hybrid DFT (HSE06) predicts that zinc silicon arsenide (P-42c, #112) has a calculated energy gap of 0.88 eV. Experimentally, ZnSiAs2 (I-42d) has a band gap of 1.7 eV.
r2SCAN+rVV10 predicts that CaAuSi (P6₃/mmc, #194) has a calculated energy gap of 0.00 eV.
DD-RSH-CAM with spin-orbit coupling gives Ba₂B₃S₆Br (P-1, #2) a calculated energy gap of 4.87 eV.
r2SCAN+rVV10 gives GaGeSe (P-3m1, #164) a calculated energy gap of 0.43 eV.
DFT (PBE) gives YSeS (P4/nmm, #129) a calculated energy gap of 0.00 eV.
hybrid DFT (HSE06) gives BeICl (I4₁/acd, #142) a calculated energy gap of 5.60 eV.
hybrid DFT (HSE06) gives LuBi2S4Cl (C2/m) a calculated energy gap of 2.47 eV.
hybrid DFT (HSE06) predicts that TlCuHfTe₃ (Cmcm, #63) has a calculated energy gap of 0.48 eV.
hybrid DFT (HSE06) gives LiCuF₄ (I4/mcm, #140) a calculated energy gap of 3.69 eV.
DFT (r2SCAN) predicts that TiO(SeO₄) (P2₁/c, #14) has a calculated energy gap of 3.66 eV.
hybrid DFT (HSE06) gives NaVMoO₆ (P3, #143) a calculated energy gap of 4.36 eV.
DFT (r2SCAN) gives Nb3N4 (Pm-3m) a calculated energy gap of 0.00 eV.
hybrid DFT (HSE06) gives Ga(NH₃)₂F₃ (C2/m, #12) a calculated energy gap of 7.21 eV.
r2SCAN+rVV10 predicts that bismuth tellurochloride (P6₃mc, #186) has a calculated energy gap of 1.51 eV. Experimentally, it has a band gap of 0.7 eV (polar hexagonal layered, optical spectroscopy).
hybrid DFT (HSE06) gives lanthanum copper oxytelluride (P4/nmm, #129) a calculated energy gap of 2.21 eV. As measured, it has a band gap of 2.29 eV (powder, 293 K, diffuse reflectance).
hybrid DFT (HSE06) predicts that Na7Al3O8 (P-1) has a calculated energy gap of 4.56 eV.
GW (G0W0@r2SCAN) predicts that Cs₂TeI₂Cl₄ (I4/mmm, #139) (start: r²SCAN) has a calculated energy gap of 2.95 eV.
hybrid DFT (HSE06) predicts that CuFe₂GaTe₄ (I-42m, #121) has a calculated energy gap of 1.73 eV.
hybrid DFT (HSE06) predicts that B₃AsSe₆ (R-3, #148) has a calculated energy gap of 3.29 eV.
G0W0 with spin-orbit coupling gives Cs2SnBi2 (Ibam) a calculated energy gap of 0.83 eV.
hybrid DFT (HSE06) predicts that TlBrO₃ (R3m, #160) has a calculated energy gap of 4.79 eV.
GW (G0W0@r2SCAN) predicts that orthorhombic beryllium silicon nitride has a calculated energy gap of 7.41 eV.
DFT (PBE) gives LaIrB (P2₁/c, #14) a calculated energy gap of 0.00 eV.
DFT (r2SCAN) predicts that HgSnF₆ (R-3, #148) has a calculated energy gap of 3.17 eV.